SevenNet-0 (machine-learned potential) gives Pd<sub>9</sub>CoSn<sub>2</sub> (P4/mmm) a lowest Γ-point phonon frequency excluding acoustic modes (imaginary reported as negative) of 54.38 1/cm.

GGA-PBEsol predicts that W<sub>2</sub>S<sub>3</sub> (P2<sub>1</sub>/m) has a mean atomic volume of 16 Å³/atom.

Stillinger-Weber (force field) gives ordered Cd<sub>0.4</sub>Hg<sub>0.4</sub>Zn<sub>0.2</sub>Se<sub>0.6</sub>S<sub>0.4</sub> (Cm) (+1% biaxial strain in the (100) plane) a mean atomic volume of 26 Å³/atom.

In experiments on unstrained ZrSe2 (P-3m1), the band gap is 1.18 eV. HLE17 predicts that ZrSe<sub>2</sub> (R-3m) (on the lattice of ZrS2) (remark: doubtful: the gap is so narrow that the bands may be crossed or inverted) has a theoretical E<sub>gap</sub> of 0.1 eV.

HISS gives Ta3Ti2W3 (Immm) (+1.6% uniaxial strain along [001], other dimensions held) a theoretical E<sub>gap</sub> of 0.0 eV.

GGA-PBEsol predicts that NiTeO (P4/nmm) has a density of states N(E) averaged over approximately E<sub>F</sub> ± 0.4 eV of 0.740 states/eV per atom.

HSE06 hybrid DFT predicts that U<sub>2</sub>Ni<sub>2</sub>In (P4/mbm) has a net magnetization of 0.9 Bohr magnetons per atom.

r2SCAN meta-GGA gives SrPd<sub>2</sub>SnP (I4mm) a density of 7.240 g/cm^3, an average nearest-neighbor distance ⟨d<sub>NN</sub>⟩ of 2.668 Å, an a of 4.459 Å, a lattice parameter c of 10.39 Å and an average nearest-neighbor distance at the 5-coordinate Sn site of 2.671 Å.

GGA-PBEsol predicts that NbMoW<sub>5</sub> (Cm) (+1.5% biaxial strain in the (001) plane) (remark: doubtful: it relaxed to a cell whose proportions differ from the given one's by over 8%) has a mean atomic volume of 16 Å³/atom.

HLE17 gives CaPbHgO2Cl2 (Cm) an electron effective mass m* of 0.86 m₀.

HISS gives CS<sub>2</sub> (P4<sub>2</sub>/mnm) (at 6 GPa) a theoretical E<sub>gap</sub> of 2.9 eV.

Experimentally, AsS (P21/c) has a volume of 24.96 Å³/atom (293 K, diffraction). rev-vdW-DF2 predicts that AsS (P-3m1) has a mean atomic volume of 21 Å³/atom.